{"compound": "MgAgAs-type TiPtGe", "system": "(110)-oriented surface, d_slab = 12.5 Å", "method": "DFT-PBE", "conduction band minimum below the vacuum level [eV]": 4.08}
{"compound": "GaAlAs2", "space_group": "P3m1", "system": "(11-20) surface, 10.0 Å film", "method": "PBE+D4", "conduction band minimum below the vacuum level [eV]": 3.96}
{"compound": "rhombohedral bismuth(III) iodide", "system": "freestanding sheet, number of layers: 2", "method": "PBE+D3", "conduction band minimum below the vacuum level [eV]": 3.93}
{"compound": "AlB5N6", "space_group": "Cm", "system": "freestanding sheet, layer number N = 1", "method": "DFT (LDA)", "remark": "doubtful", "conduction band minimum below the vacuum level [eV]": 2.76}
{"compound": "diamond cubic elemental silicon", "space_group": "Fd-3m", "system": "(111)-oriented surface, hydrogen-terminated film, 6.3 Å thick", "method": "DFT-PBEsol", "conduction band minimum below the vacuum level [eV]": 3.58}
{"compound": "cubic boron monoarsenide", "system": "(110)-oriented surface, d_slab = 20.4 Å", "method": "DFT-PBE", "conduction band minimum below the vacuum level [eV]": 4.75}
{"compound": "BiIr2NbS8", "system": "neutral Ir vacancy (site 2 of 2) in a sheet, 36-atom cell", "method": "DFT-PBEsol", "conduction band minimum below the vacuum level [eV]": 5.52}
{"compound": "CdTaVO6", "space_group": "Cm", "system": "(010)-oriented surface, d_slab = 3.7 Å", "method": "DFT-PBEsol", "conduction band minimum below the vacuum level [eV]": 4.86}
{"compound": "beta-tritin tetranitride", "system": "(0001)-oriented surface, d_slab = 5.2 Å", "method": "DFT (r2SCAN)", "conduction band minimum below the vacuum level [eV]": 5.54}
{"compound": "ordered W0.75Mo0.25S2", "space_group": "Cm", "system": "freestanding sheet, layer number N = 1", "method": "PBE+D3(BJ)", "conduction band minimum below the vacuum level [eV]": 3.88}
{"compound": "ordered Hg0.6Zn0.4Se0.2Te0.8", "space_group": "R3m", "system": "(11-20)-oriented surface, d_slab = 4.4 Å", "method": "DFT-PBEsol", "conduction band minimum below the vacuum level [eV]": 3.58}
{"compound": "indium orthoniobate", "space_group": "P2/c", "system": "(001)-oriented surface, d_slab = 7.8 Å", "method": "PBE0@PBE", "conduction band minimum below the vacuum level [eV]": 3.18}
{"compound": "tetradymite-type Sb2SeTe2", "system": "freestanding sheet, number of layers: 3", "method": "rVV10", "conduction band minimum below the vacuum level [eV]": 4.73}
{"compound": "quartz (silicon(IV) oxide)", "space_group": "P3121", "system": "(0001)-oriented surface, d_slab = 9.2 Å", "method": "DFT-PBE", "conduction band minimum below the vacuum level [eV]": 4.74, "measured": "SiO2 (amorphous): electron affinity = 0.9 eV (298 K)"}
{"compound": "baddeleyite-type hafnium dioxide", "system": "(001)-oriented surface, d_slab = 10.3 Å", "method": "DFT-PBEsol", "conduction band minimum below the vacuum level [eV]": 3.31, "measured": "HfO2 (phase not stated): electron affinity = 2.5 eV"}
{"compound": "WS2", "space_group": "P63/mmc", "system": "sheet, 2 layers", "method": "r²SCAN+rVV10", "conduction band minimum below the vacuum level [eV]": 3.98, "measured": "WS2 (R3m): electron affinity = 3.62 eV (film, 1 layer, inverse photoemission with UPS)"}